Computed values

DFT (PBE) run on hexagonal CaTaB₄ [P6/mmm] finished: formation enthalpy = -0.55 eV per atom
r2SCAN meta-GGA run on tetragonal GaNbTe [P4/nmm] finished: formation enthalpy = -0.40 eV per atom
r2SCAN meta-GGA run on tetragonal Cs₃NaW₂O₈ [P-4] finished: formation enthalpy = -2.30 eV per atom
DFT (PBEsol) run on NaCl-type HgPo finished: formation enthalpy = 0.01 eV per atom
r2SCAN meta-GGA run on hexagonal NdCuO₂ [P6₃/mmc] finished: formation enthalpy = -2.45 eV per atom
r2SCAN meta-GGA run on tetragonal Ba₂RhTaO₆ [P4/mmm] finished: formation enthalpy = -2.67 eV per atom
r2SCAN+rVV10 run on cubic Tl₃TaS₄ [I-43m] finished: formation enthalpy = -0.79 eV per atom
r2SCAN+U run on 2H-BaMnO3 [P63/mmc] finished: formation enthalpy = -2.54 eV per atom
r2SCAN meta-GGA run on trigonal Y₂O₂(CN₂) [P-3m1] finished: formation enthalpy = -2.40 eV per atom
r2SCAN meta-GGA run on LaSmThAl6 [R3m] finished: formation enthalpy = -0.50 eV per atom
r2SCAN+rVV10 run on monoclinic Li₈HgCd₃Cl₁₆ [Pm] finished: formation enthalpy = -1.73 eV per atom
r2SCAN+rVV10 run on SrAuBi [P63mc] finished: formation enthalpy = -0.83 eV per atom
r2SCAN meta-GGA run on orthorhombic W₂C finished: formation enthalpy = -0.01 eV per atom; vs experimental value: W2C (P-3m1): formation enthalpy -26.4 kJ/mol (298 K)
r2SCAN meta-GGA run on TaNiAs [Pnma] finished: formation enthalpy = -0.45 eV per atom
r2SCAN+rVV10 run on rhombohedral BaOsO₅ [R32], spin-restricted finished: formation enthalpy = -1.77 eV per atom
r2SCAN+rVV10 run on monoclinic Hf₂Te [C2/m] finished: formation enthalpy = -0.48 eV per atom
r2SCAN+rVV10 run on cubic LiRuGa₂ [Fm-3m] finished: formation enthalpy = -0.35 eV per atom
r2SCAN meta-GGA run on BaCeNi2N2 [Pmn21] finished: formation enthalpy = -0.77 eV per atom
r2SCAN meta-GGA run on TiVN2 [P63/mmc] finished: formation enthalpy = -1.52 eV per atom
r2SCAN meta-GGA run on PbPaF7 [P21/m] finished: formation enthalpy = -3.57 eV per atom
HSE06 hybrid DFT run on rhombohedral CuAuSc₂O₄ [R-3m] finished: formation enthalpy = -2.43 eV per atom
r2SCAN+rVV10 run on orthorhombic FeS₂ finished: formation enthalpy = -0.57 eV per atom; vs experimental value: formation enthalpy -0.585 eV/atom (marcasite, 298 K)
r2SCAN meta-GGA run on cubic IrGa [P2₁3] finished: formation enthalpy = -0.42 eV per atom; vs experimental value: IrGa (Pm-3m): formation enthalpy -86.6 kJ/mol (298 K, direct synthesis calorimetry)
r2SCAN+rVV10 run on W2TcSn [Fm-3m] finished: formation enthalpy = 0.62 eV per atom